Simulation summary

HSE06+D3 run on orthorhombic BHS (space group Pnnm, orthorhombic) finished: theoretical Eg (direct) = 4.73 eV, calculated density = 2.15 g/cm3
r2SCANh run on tetragonal trifluorosulfonium tetrafluoroborate (space group I-42m, tetragonal) finished: atomic volume = 20.4 Å3/atom; vs experiment: (SF3)(BF4) (Pnma): volume 13.77 Å³/atom (diffraction)
r2SCAN+rVV10 run on BeAlB4 (space group Cmcm), (010) surface finished: γ_surf = 1.48 J m-2
r2SCAN+rVV10 run on rhombohedral Rb2BrCl5 (space group R-3m, rhombohedral) finished: largest longitudinal-mode acousto-optic figure of merit = 68.53 10⁻¹⁵ s³/kg, maximum n⁷p²/(ρv) for Brillouin scattering = 1039.8 10⁻⁹ m² s/kg, orientation-averaged dn/dp = 41.25 10⁻³ per GPa, highest photoelastic stress coefficient = 51.3 per TPa
DFT-r2SCAN run on orthorhombic CsGeBi (space group Pnma, orthorhombic) finished: calculated density = 5.22 g/cm3, energy relative to competing phases = 55 meV per atom, energy of cohesion = 2.58 eV atom⁻¹
r2SCAN+rVV10 run on tetragonal AgAlSnSe4 (space group I-4, tetragonal), (110) surface finished: γ_surf = 0.68 J m-2
Eliashberg theory (on r2SCAN's linear response, with PBEsol's spin-orbit correction) run on orthorhombic BaWRe2N6 (space group Amm2, orthorhombic), spin-orbit: if heavy finished: r2SCAN superconducting coherence length in the clean limit, including any spin-orbit correction = 23 nm, r2SCAN pairing gap variation over the Fermi surface, with spin-orbit correction if any = 49 %, λ⟨ω²⟩ (r2SCAN, with any SOC correction) = 1335 meV²
DFT-r2SCAN run on hexagonal LaHg2 (space group P6/mmm, hexagonal) finished: shear modulus μ = 24 GPa, E-modulus = 64 GPa
DFT-r2SCAN run on Sr5Ge2N6 (space group C2/m) finished: shear modulus μ = 36 GPa, E-modulus = 92 GPa
r2SCAN+rVV10 run on rhombohedral Mo16S31 (space group R3m, rhombohedral), (01-15) surface (remark: may be polar) finished: γ_surf = 0.75 J m-2
DFT-r2SCAN run on CuAu-ordered GaAlN2, temperature: 300 finished: largest eigenvalue of κ_lat (r2SCAN, phonon BTE, T = 300 K) = 157.32 W/(m K), average LTC at room temperature excluding isotope scattering, from r2SCAN Boltzmann transport calculations = 152.69 W/(m K), proportion of heat-carrying phonon scattering due to four-phonon interactions in an r2SCAN BTE calculation at room temperature = 2.1 %, Λ50 at room temperature (phonon BTE, r2SCAN) = 328.7 nm, lattice contribution to the thermal conductivity along a at room temperature (Boltzmann transport, r2SCAN functional) = 157.32 W/(m K), lattice thermal conductivity along the b axis at room temperature (BTE, r2SCAN) = 157.32 W/(m K)
DFT-r2SCAN run on rhombohedral Hf2In8C (space group R-3m, rhombohedral) finished: E_f = -0.27 eV atom⁻¹
DFT-r2SCAN run on rhombohedral Ru3OsSi4 (space group R-3m, rhombohedral) finished: atomic volume = 12.4 Å3/atom
DFT-HSE06 run on tetragonal Mg2GaSbN4 (space group I-4, tetragonal) finished: theoretical Eg (direct) = 2.77 eV, theoretical Eg^SOC = 2.77 eV
Boltzmann equation in PET-MAD, on a structure that the potential relaxed and DFT didn't run on rhombohedral Mg2BeN2 (space group R-3m, rhombohedral), temperature: 300, grain: 20 finished: directionally averaged lattice contribution to the thermal conductivity at room temperature (MLFF + BTE) = 43.12 W/(m K), lattice contribution to the thermal conductivity at room temperature, maximum over all directions (Boltzmann transport, machine-learnt potential) = 43.40 W/(m K), lattice contribution to the thermal conductivity at room temperature, minimized over direction (Boltzmann equation, ML interatomic potential) = 42.98 W/(m K), κL,max/κL,min at room temperature (MLIP, BTE) = 1.01, orientation-averaged phonon thermal conductivity at room temperature excluding phonon-isotope scattering (BTE with MLIP force constants) = 45.67 W/(m K), MLIP-BTE average phonon linewidth normalized by frequency at room temperature = 0.57 %
DFT-HSE06 run on rhombohedral CaLa3ZnAl5Th4Si6O10 (space group R3m, rhombohedral) finished: theoretical energy gap = 0.00 eV